Computed values

Calculations on TiNiAu₂ (Pmmn, No. 59) with r2SCAN yield a bulk elastic modulus of 175 GPa.
With r2SCAN+U, we obtain for CrWO₄ (P2₁/c, No. 14) a bulk elastic modulus of 240 GPa.
Calculations on TiPd₃In (C2/c, No. 15) with r2SCAN yield a bulk elastic modulus of 163 GPa.
With r2SCAN, we obtain for Hf₃Ag₂ (I4/mmm, No. 139) a bulk elastic modulus of 119 GPa.
Calculations on Cs₂Se₃ (Cmc2₁, No. 36) with r2SCAN+rVV10 yield a bulk elastic modulus of 15 GPa.
Calculations on linarite (PbCu(SO₄)(OH)₂) with r2SCAN+rVV10 yield a bulk elastic modulus of 52 GPa.
Calculations on La₄Ni₂Al₅ (P2/m, No. 10) with r2SCAN yield a bulk elastic modulus of 58 GPa.
Calculations on BaY4Al5 (P4/mmm) with r2SCAN yield a bulk elastic modulus of 54 GPa.
Calculations on Y₂PdIn₈ (P4/mmm, No. 123) with r2SCAN yield a bulk elastic modulus of 67 GPa.
Calculations on Zr₂ON₂ (P1, No. 1) with r2SCAN yield a bulk elastic modulus of 211 GPa.
Calculations on Cu₂Zn₃(AsO₄)₄ (P1, No. 1) with r2SCAN yield a bulk elastic modulus of 50 GPa.
Calculations on Ti3WB4 (Pm) with r2SCAN yield a bulk elastic modulus of 253 GPa.
With r2SCAN+U, we obtain for LiFePO4 (Pnma) a bulk elastic modulus of 100 GPa. Experiment gives it a bulk modulus of 99 GPa (olivine, powder, 300 K, equation of state from X-ray diffraction).
Calculations on Cu₃AsSe₃S (Cm, No. 8) with r2SCAN yield a bulk elastic modulus of 71 GPa.
Calculations on C₇H₅AlCl₂O₂ (P-1, No. 2) with r2SCAN+rVV10 yield a bulk elastic modulus of 11 GPa.
With r2SCAN, we obtain for Mg2In (P-1) a bulk elastic modulus of 45 GPa.
Calculations on Y₁₂Ni₆In (Im-3, No. 204) with r2SCAN yield a bulk elastic modulus of 60 GPa.
With r2SCAN, we obtain for CeRu2P2 (I4/mmm) a bulk elastic modulus of 141 GPa.
With r2SCAN, we obtain for cobalt digermanide (CoGe₂) (Cmce, No. 64) a bulk elastic modulus of 145 GPa.
Calculations on CoIrGa₂ (Fm-3m, No. 225) with r2SCAN yield a bulk elastic modulus of 200 GPa.
With r2SCAN, we obtain for ScMgZn₂ (Fm-3m, No. 225) a bulk elastic modulus of 73 GPa.
Calculations on Ba₂NbVO₆ (I4/mmm, No. 139) with r2SCAN+U yield a bulk elastic modulus of 165 GPa.
With r2SCAN, we obtain for CeRhAl (Pnma, No. 62) a bulk elastic modulus of 94 GPa.
Calculations on Zr2TiPd4Sb4 (I-42m) with r2SCAN yield a bulk elastic modulus of 113 GPa.
With r2SCAN+rVV10, we obtain for C₂₈H₁₆Cd₂N₄O₈ (P-1, No. 2) a bulk elastic modulus of 27 GPa.
Calculations on ScIn₂ (I4₁/amd, No. 141) with r2SCAN yield a bulk elastic modulus of 68 GPa.
With r2SCAN, we obtain for Cu₂C₃N₃H₃I₂ (Cmc2₁, No. 36) a bulk elastic modulus of 17 GPa.
With r2SCAN+rVV10, we obtain for NaReH₂Cl₈ (P-1, No. 2) a bulk elastic modulus of 12 GPa.
With r2SCAN, we obtain for Y₃Mg₃Ir₂Pt (P-62m, No. 189) a bulk elastic modulus of 96 GPa.
Calculations on SrMg(SO₄)₂ (R-3, No. 148) with r2SCAN yield a bulk elastic modulus of 64 GPa.
Calculations on C₁₂H₆MnN₂O₄ (C2/c, No. 15) with r2SCAN+rVV10 yield a bulk elastic modulus of 21 GPa.
Calculations on Co3Al4 (R-3m) with r2SCAN yield a bulk elastic modulus of 145 GPa.